Calculated properties

Q: What does r2SCAN give for GeSnO₄ (P6₃mc, No. 186)?
A: The volume is 24 Å³/atom.

Q: What does PBEsol give for α-quartz SiO₂ (P3₂21, No. 154) (under biaxial strain of +1.2% in the (0001) plane) (remark: doubtful)?
A: The hole mass (harmonic mean over directions) is 3.356 m_e.

Task: estimate the PBE+U result for FeNiAs₂O₈ (Pc, No. 7).
Answer: largest spin moment on one atom 4.260 μB

Q: What does r2SCAN give for B2 CsAu?
A: The volume is 39 Å³/atom.
Experimentally, it has a volume of 38.60 Å³/atom (293 K, diffraction).

Task: estimate the PBE result for HfTi₂ (C2/m, No. 12) (-2.4% [001] uniaxial strain).
Answer: density of states within about 0.2 eV of the Fermi level 1.132 states/eV per atom, energy relative to the unstrained cell 4.339 meV/atom and uniaxial stress, positive in tension -2.749 GPa

Q: What does PET-OMAD-S (machine-learned potential) give for CdZnS₂ (P3m1, No. 156) (under biaxial strain of -3% in the (112̄0) plane) (remark: without LO-TO splitting)?
A: The highest zone-center phonon frequency is 338 cm-1.

Task: estimate the PBEsol result for KLiTa2O6 (R3).
Answer: mean electron effective mass 0.91 m_e

Q: What does rev-vdW-DF2 give for MnMoAs2Cl2 (Cm) (+1.6% biaxial strain in the (001) plane)?
A: The net magnetic moment is 0.4 μB/atom.

Q: What does r2SCAN give for L12-ordered Au₃Cu?
A: The bulk modulus is 156 GPa.

Task: estimate the optB86b-vdW result for CaSrO₄ (I422, No. 97).
Answer: computed smallest direct gap 2.997 eV

Q: What does r2SCAN give for Tc (Im3̄m, No. 229)?
A: The volume is 14 Å³/atom.
Experimentally, Tc (P63/mmc) has a volume of 14.30 Å³/atom (diffraction).

Task: estimate the PBEsol result for Cs₂CdS₂O₆ (R3̄m, No. 166) (under 6 GPa).
Answer: change in volume -10.89 %

Task: estimate the LDA result for Ga3Al (I4/mmm) (at 4 GPa) (remark: without LO-TO splitting).
Answer: highest zone-center phonon frequency 224 cm-1

Task: estimate the r2SCAN result for a 2D sheet of WMoS₄.
Answer: electron affinity 4.3 eV

Task: estimate the optB86b-vdW result for Pb₃Si (R3m, No. 160).
Answer: density of states within about 0.2 eV of the Fermi level 0.278 states/eV per atom and mean Fermi velocity 5.950 10⁵ m/s

Q: What does LDA give for Cs₂LiInCl₆ (R3̄m, No. 166)?
A: The mean electron effective mass is 0.72 m_e.

Q: What does EAM (force field) give for TiTaMo₂ (Pmmm, No. 47)?
A: The shear modulus (Hill average) is 85.22 GPa, the Young's modulus (Hill average) is 224.2 GPa, the Poisson's ratio (Hill average) is 0.315, the longitudinal speed of sound in a polycrystal is 5.470 km/s, the transverse speed of sound in a polycrystal is 2.842 km/s and the elastic Debye temperature is 371.6 K.

Task: estimate the PBEsol result for NiO (R3̄m, No. 166) (-1.2% [0001] uniaxial strain).
Answer: lattice constant a 2.936 Å, lattice constant c 7.004 Å, density 7.114 g/cm³, mean distance to the nearest neighbour 2.058 Å, shortest distance from Ni to its first shell of neighbours 2.058 Å and longest distance from Ni to its first shell of neighbours 2.058 Å
In the lab, unstrained NiO (NaCl type, rhombohedrally distorted, R-3m) shows a = 4.18 Å. In the lab, unstrained NiO (trigonal, R-3m) shows a density of 6.853 g/cm³ (300 K, X-ray density).

Task: estimate the HSE06+D3(BJ) result for GaBBi2 (P3m1).
Answer: computed band gap 0.0 eV

Task: estimate the PBE result for a 2D sheet of BiSbS₃ (+0.8% in-plane biaxial strain) (remark: doubtful).
Answer: ionization energy 6.2 eV

Task: estimate the PET-OMAD-S (machine-learned potential) result for MnCo2 (P-3m1) (at 7.5 GPa).
Answer: volume 10 Å³/atom

Task: estimate the r2SCAN result for Cu₂PbO₂ (C2/c, No. 15) (+1.12% [001]/[010] shear strain).
Answer: mean distance to the nearest neighbour 1.935 Å, shortest distance from Pb to its first shell of neighbours 2.276 Å and longest distance from Pb to its first shell of neighbours 2.494 Å

Task: estimate the r2SCAN result for SnSi₅Ge₆ (Pm, No. 6).
Answer: volume 22 Å³/atom

Task: estimate the PBEsol result for a 2D sheet of NbWS₂Se₂ (remark: doubtful).
Answer: work function 5.4 eV

Q: What does r2SCAN give for a 2D sheet of KI?
A: The electron affinity is 1.2 eV.

Q: What does PBE0@PBE give for Zr₃N₄ (I4̄3d, No. 220)?
A: The computed band gap is 3.4 eV.
Experimentally, Zr3N4 (phase not stated) has a band gap of 2.2 eV (approximate value).

Q: What does MACE-MPA-0 (machine-learned potential) give for RuPt₂NiSi₄ (Pm, No. 6)?
A: The formation energy is -0.6 eV/atom.

Q: What does AM05 give for BaGe (Cmcm, No. 63)?
A: The density of states within about 0.2 eV of the Fermi level is 0.341 states/eV per atom.

Task: estimate the LDA result for MgZn₂S₃ (P3m1, No. 156).
Answer: computed smallest direct gap 2.149 eV

Task: estimate the MEAM (force field) result for Fe₂Co₃Ni₃ (P4mm, No. 99) (-1.5% [110] uniaxial strain).
Answer: volume 11 Å³/atom

Q: What does SevenNet-0+D3(BJ) (machine-learned potential) give for Zn3V2O8 (Cmce) (+1.6% biaxial strain in the (100) plane)?
A: The energy relative to the unstrained cell is 3.392 meV/atom and the mean in-plane stress, positive in tension is 2.985 GPa.

Q: What does PBEsol give for a 2D sheet of Bi₄SeTe₅ (+2.4% in-plane uniaxial strain perpendicular to the shortest lattice vector)?
A: The transverse strain in the plane is -0.540 %.